DFT results

| Formula | Symmetry | System | Method | Result | lab value |
|---|---|---|---|---|---|
| Ag4Hg2SSeSi2Te6 | P1 | - | HSE06 | calculated smallest valence-to-conduction band gap at the same k-point 0.645 eV | - |
| YPO4 | P6222 | - | LAK | calculated smallest valence-to-conduction band gap at the same k-point 4.661 eV | YPO4 (I41/amd): optical gap 8.55 eV (powder, 7 K, exciton peak in VUV luminescence excitation spectrum) |
| KNaZnCdSbP | P3m1 | - | r²SCAN+D3(BJ) | calculated smallest valence-to-conduction band gap at the same k-point 0.572 eV | - |
| AlNaO4Si | I-4 | lattice parameters set to AgAlSiO4 values | PBEsol | calculated smallest valence-to-conduction band gap at the same k-point 4.870 eV | - |
| C8H10Sb2 | P21/c | - | HISS | calculated smallest valence-to-conduction band gap at the same k-point 0.370 eV; hole effective mass (harmonic mean over directions) 0.664 m_0 | - |
| As3B5PSb | R3m | +0.5% biaxial strain parallel to (0001) | TASK | calculated smallest valence-to-conduction band gap at the same k-point 1.757 eV | - |
| MgO3Sn2 | C2/m | -2% biaxial strain parallel to (001) | rev-vdW-DF2 | calculated smallest valence-to-conduction band gap at the same k-point 2.066 eV | - |
| Al4SSe4Te | Pmm2 | +1.5% biaxial strain parallel to (100) | evGW@r²SCAN | calculated smallest valence-to-conduction band gap at the same k-point 4.257 eV | - |
| Ca2GeS4 | P21/m | uniaxial [001] strain of -1.2% | r²SCAN | calculated smallest valence-to-conduction band gap at the same k-point 2.660 eV | - |
| carbon ditelluride | Pbcn | - | HSEsol | calculated smallest valence-to-conduction band gap at the same k-point 1.337 eV | - |
| C4H4O2 | P21 | at 0.5 GPa | SOGGA11 | calculated smallest valence-to-conduction band gap at the same k-point 3.730 eV | - |
| cubic double perovskite strontium aluminum tantalate | - | - | HSE06 | calculated smallest valence-to-conduction band gap at the same k-point 4.796 eV; optical transition energy (median) 10.63 eV | - |